MEAM (force field) gives hcp Y a polycrystalline shear modulus in the Voigt-Reuss-Hill approximation of 23.10 GPa, a VRH-averaged elastic modulus E of 59.16 GPa, a C11 of 77.99 GPa, a C12 of 30.08 GPa, a C13 of 28.27 GPa and a C33 of 75.38 GPa. Experimentally, it has a shear modulus of 25.6 GPa (hexagonal), a Young's modulus of 63.5 GPa (hexagonal), a C11 of 77.9 GPa (hexagonal, single crystal, 298 K, adiabatic), a C12 of 29.2 GPa (α, single crystal), a C13 of 20 GPa and a C33 of 76.9 GPa.
DFT-r2SCAN predicts that hexagonal SrB2 [P6/mmm] has a calculated energy band gap of 0.00 eV.
EAM (force field) predicts that trigonal Ti2PtAl [P3m1] (remark: doubtful: it relaxed to a cell whose proportions differ from the given one's by over 8%) has a polycrystalline shear modulus in the Voigt-Reuss-Hill approximation of 35.08 GPa, a VRH-averaged elastic modulus E of 96.19 GPa, a C11 of 181.1 GPa, a C12 of 110.0 GPa, a C13 of 82.57 GPa and a C33 of 206.9 GPa.
r²SCAN+rVV10 gives hexagonal ZnSe [P63/mmc] (remark: doubtful) a DOS near EF (about ±0.2 eV) of 0.033 states/eV per atom.